Simulation summary

| Crystal | Symmetry | Theory | Remark | Result | expt. |
|---|---|---|---|---|---|
| Bi1 La3 Ni1 | Pnma, No. 62 | r2SCAN | the magnetic order is undecided | largest atomic magnetic moment 0.08 μ_B; magnetic polarization J 0.07 T; absolute spin polarisation at the Fermi level 13 % | - |
| Ni2 O7 Pb2 | Fd-3m, No. 227 | r2SCAN | - | largest atomic magnetic moment 0.91 μ_B; magnetic polarization J 0.19 T; absolute spin polarisation at the Fermi level 85 %; magnetic energy difference ΔE = E_other − EFM (lowest-energy other order) 23 meV per magnetic atom | - |
| B2 Co1 Cr2 | P4/mbm, No. 127 | r2SCAN | - | largest atomic magnetic moment 1.73 μ_B; magnetic polarization J 1.21 T; absolute spin polarisation at the Fermi level 47 %; magnetic energy difference ΔE = E_other − EFM (lowest-energy other order) 42 meV per magnetic atom | - |
| Ag2 O7 Pd2 | Imma, No. 74 | r2SCAN | the magnetic order is undecided | largest atomic magnetic moment 0.25 μ_B; magnetic polarization J 0.12 T; absolute spin polarisation at the Fermi level 33 %; magnetic energy difference ΔE = E_other − EFM (lowest-energy other order) 8 meV per magnetic atom | - |
| B6 Cr1 Ti2 | P6/mmm, No. 191 | r2SCAN | - | largest atomic magnetic moment 2.01 μ_B; magnetic polarization J 0.32 T; absolute spin polarisation at the Fermi level 33 %; magnetic energy difference ΔE = E_other − EFM (lowest-energy other order) 89 meV per magnetic atom | - |
| Dy3 O12 Th1 V4 | P2_1/m, No. 11 | r2SCAN | 4f moments left out; the magnetic order is undecided | largest atomic magnetic moment 1.73 μ_B; magnetic polarization J 0.21 T; absolute spin polarisation at the Fermi level 34 %; magnetic energy difference ΔE = E_other − EFM (lowest-energy other order) -10 meV per magnetic atom | - |
| dicobalt boride | Fddd, No. 70 | r2SCAN | - | largest atomic magnetic moment 1.47 μ_B; magnetic polarization J 1.24 T; absolute spin polarisation at the Fermi level 59 %; magnetic energy difference ΔE = E_other − EFM (lowest-energy other order) 61 meV per magnetic atom | Co2B (Al2Cu type, I4/mcm): saturation moment per atom = 0.507 μB (bulk magnetic measurements); Co2B (tetragonal CuAl2-type, I4/mcm): ordered moment = 0.8 μB (for Co) |
| Cu6 O8 Pd1 | Immm, No. 71 | r2SCAN | - | largest atomic magnetic moment 0.57 μ_B; magnetic polarization J 0.00 T; absolute spin polarisation at the Fermi level 83 % | - |
| In26 Mo1 P26 Sn1 | F-43m, No. 216 | r2SCAN+rVV10 | - | largest atomic magnetic moment 1.77 μ_B; magnetic polarization J 0.00 T; magnetic energy difference ΔE = E_other − EFM (lowest-energy other order) -6 meV per magnetic atom | - |
| GdAlO3 perovskite | Pnma | r2SCAN | - | largest atomic magnetic moment 6.86 μ_B; magnetic polarization J 0.00 T; magnetic energy difference ΔE = E_other − EFM (lowest-energy other order) -2 meV per magnetic atom | ordered moment = 6.1 μB (for Gd, below 0.83 of the Néel temperature, neutron diffraction) |
| bismuth iron garnet | Ia-3d, No. 230 | r2SCAN+rVV10 | - | largest atomic magnetic moment 3.80 μ_B; magnetic polarization J 0.24 T; magnetic energy difference ΔE = E_other − EFM (lowest-energy other order) -310 meV per magnetic atom | Bi3Fe5O12 (garnet, Ia-3d): saturation magnetisation = 0.14 T (pulsed laser deposited film) |
| Li2Ni6O7 | Fm-3m | r2SCAN | - | largest atomic magnetic moment 1.38 μ_B; magnetic polarization J 0.00 T; absolute spin polarisation at the Fermi level 0.00 %; magnetic energy difference ΔE = E_other − EFM (lowest-energy other order) -66 meV per magnetic atom | - |
| O36 Os1 Si12 Ti5 | C2, No. 5 | r2SCANh | the magnetic order is undecided | largest atomic magnetic moment 0.99 μ_B; magnetic polarization J 0.04 T | - |
| Ta3V3MoSe14 | R3 | r2SCAN+D4 | the magnetic order is undecided | largest atomic magnetic moment 1.33 μ_B; magnetic polarization J 0.15 T; magnetic energy difference ΔE = E_other − EFM (lowest-energy other order) -1 meV per magnetic atom | - |
| Ba7 Nb4 O24 Rb1 Sc4 | P-4m2, No. 115 | r2SCAN | the magnetic order is undecided | largest atomic magnetic moment 0.06 μ_B; magnetic polarization J 0.02 T; absolute spin polarisation at the Fermi level 57 % | - |
| Mn8Ir9Au5Al4 | P4/mmm | r2SCAN | - | largest atomic magnetic moment 3.93 μ_B; magnetic polarization J 0.00 T; absolute spin polarisation at the Fermi level 0.00 %; magnetic energy difference ΔE = E_other − EFM (lowest-energy other order) -105 meV per magnetic atom | - |